Computed values

We ran r2SCAN on LaMnNP (space group P4/nmm) (+3% biaxial strain in the (001) plane) and found that its net moment is 0.5 μB/atom.
When FeCo4Pt (space group P6/mmm) is calculated with optB88-vdW, the net moment is 1.6 μB/atom.
When Cs$_2$MnCl$_4$ (space group I4/mmm) is calculated with HSE06 (remark: not the ground state), the net moment is 0.7 μB/atom.
When VF$_4$ (space group P2$_1$/c) (magnetic ordering: ferromagnetic) is calculated with rev-vdW-DF2, the net moment is 0.2 μB/atom.
When ZrNi$_8$ (space group I4/mmm) (↑↓↑↓ spin stacking of (001) planes) is calculated with r2SCAN, the net moment is 0.0 μB/atom.
We ran HSE06 on CrIn$_{12}$ (space group Im$\bar{3}$) (remark: not the ground state) and found that its net moment is 0.3 μB/atom.
We ran r2SCAN on SrVS$_3$ (space group Pm$\bar{3}$m) (at the lattice parameters of SrSiS$_3$) and found that its net moment is 0.2 μB/atom.
We ran rSCAN on Mn3Si (space group Fm-3m) (-0.5% uniaxial strain along [111]) and found that its net moment is 0.7 μB/atom.
When Tb$_2$O$_2$Te (space group I4/mmm) is calculated with PBEsol+SOC, the net moment is 2.4 μB/atom.
We ran PBEsol on Mn$_2$CoN (space group P$\bar{6}$m2) and found that its net moment is 0.4 μB/atom.
We ran HSE06 on Mn$_6$ZnGe (space group P$\bar{6}$m2) and found that its net moment is 2.5 μB/atom.
We ran TM on Fe$_2$ZnSi (space group P4/mmm) (+3% [001] uniaxial strain) and found that its net moment is 0.3 μB/atom.
We ran PBEsol on Ir5Ni4 (space group I4/mmm) and found that its net moment is 0.1 μB/atom.
When SrMnSO$_6$ (space group P312) is calculated with PBEsol+SOC, the net moment is 0.3 μB/atom.
When LaFeO$_3$ (space group R$\bar{3}$c) is calculated with AM05, the net moment is 0.6 μB/atom. In the lab, LaFeO3 (orthorhombic perovskite, Pnma) shows a saturation moment per atom of 0.0088 μB (single crystal, in a saturating field, weak ferromagnetic moment of canted antiferromagnet).
When CsRb2RhO4 (space group I-4m2) (-3% uniaxial strain along [001]) is calculated with mBEEF, the net moment is 0.2 μB/atom.
When Na$_2$InNiF$_8$ (space group P2/m) is calculated with r2SCAN+rVV10, the net moment is 0.1 μB/atom.
We ran PBEsol+U on CmCl$_3$ (space group P6$_3$/m) and found that its net moment is 1.8 μB/atom.
We ran HSE06 on RbCr$_5$S$_8$ (space group C2/m) ((001) plane strained biaxially by +1.5%, remaining dimensions unchanged) and found that its net moment is 1.1 μB/atom.
We ran HSE06 on Fe$_6$CoPtNi$_4$ (space group Amm2) and found that its net moment is 1.9 μB/atom.
When MnCo$_3$ (space group P$\bar{6}$m2) is calculated with OFR2 (remark: doubtful), the net moment is 0.9 μB/atom. In experiments on Co0.75Mn0.25 (alloy, Fm-3m), the saturation moment per atom is 0.5 μB (magnetisation).
When CaNiO$_3$ (space group Pm$\bar{3}$m) is calculated with r2SCAN+SOC (remark: doubtful), the net moment is 0.1 μB/atom.
When FeCoAl2 (space group P4/mmm) is calculated with WC (remark: doubtful), the net moment is 0.1 μB/atom.
We ran vdW-DF-cx on MnF3 (space group Pm-3m) (spins alternating (001) planes) and found that its net moment is 0.0 μB/atom.
When Ca$_3$FeRuO$_8$ (space group R3m) is calculated with r2SCAN, the net moment is 0.4 μB/atom.
We ran PBEsol+U on Ce$_5$P$_4$S (space group Immm) and found that its net moment is 0.2 μB/atom.
We ran HSE06 on V$_4$Cu$_5$O$_{12}$ (space group C2/c) (remark: doubtful) and found that its net moment is 0.0 μB/atom.
We ran rev-vdW-DF2 on VPtSe₃Te (space group Cm) ((100) biaxial strain, ε = +2%) and found that its net moment is 0.2 μB/atom.
When Hg2CuTi-type Mn$_2$CoGe is calculated with r2SCAN (remark: doubtful: the run may have ended in a false, metastable or unconverged electronic or spin state), the net moment is 2.2 μB/atom. Experimentally, it has a saturation moment per atom of 0.7475 μB (polycrystal, 5 K, SQUID).
When VO (space group I$\bar{4}$m2) is calculated with rSCAN, the net moment is 0.0 μB/atom.
When Pd$_2$Co$_3$In$_3$ (space group P$\bar{6}$2m) is calculated with vdW-DF-C09, the net moment is 0.5 μB/atom.
We ran r2SCAN on Sb$_4$MnSe$_8$ (space group R$\bar{3}$m) ((0001) plane strained biaxially by +2.4%, remaining dimensions unchanged) and found that its net moment is 0.3 μB/atom.